DFT results

Within MACE-MPA-0 (machine-learned potential), PtIr3Al4 (Im-3m) is found to have a formation energy from the elements of -0.92 eV atom⁻¹.

TiZrSe2Te2 (C2/m) (cell parameters taken from HfZrSe2Te2) was studied in optB88-vdW, where its density of states within about 0.2 eV of the Fermi energy equals 0.282 states/eV per atom.

Y4O3 (I4/mmm) was studied in MACE-MPA-0 (machine-learned potential) (remark: without LO-TO splitting), where its highest-frequency Γ mode without LO–TO splitting equals 318 cm^-1.

Within DD-r2SCANH, tellurite (tellurium dioxide) (under 2 GPa pressure) is found to have a calculated band-gap energy of 3.83 eV. Measurements on TeO2 (Pbca) at ambient pressure find an optical gap of 3.7 eV (optical absorption).

ScMnPt2 (P4/mmm) ((001)-plane biaxial strain: -1.2%) was studied in PBEsol+DMFT, where its largest lasting magnetic moment of any d shell in the paramagnetic regime equals 3.619 μB and its largest instantaneous d-shell moment m_inst equals 3.755 μB.

Zr4GaSi (I422) was studied in HSE06, where its formation energy from the elements equals -0.70 eV atom⁻¹.

Within r2SCAN, ordered Ag2In0.5Ga0.5 (Cmcm) ((100)-plane biaxial strain: -0.5%) is found to have a volume per atom of 18.0 Å3/atom.

Within PBEsol, MgCd2Hg2Se5 (C2) (remark: doubtful: it relaxed to a cell whose proportions differ from the given one's by over 8%) is found to have a formation energy from the elements of -0.54 eV atom⁻¹.